We ran r²SCAN+U+rVV10 on CrMnO6Te in P2_12_12, #18 and found that its barrier to sliding is 19.44 meV/Å² and its barrier to sliding, at the harder gap if there are two is 19.44 meV/Å². We ran r²SCAN+rVV10 on K2ReF8 in Pnma and found that its volume is 14 Å³ per atom. Experimentally, K2ReF8 (Pnma) has a volume of 14.98 Å³/atom (diffraction).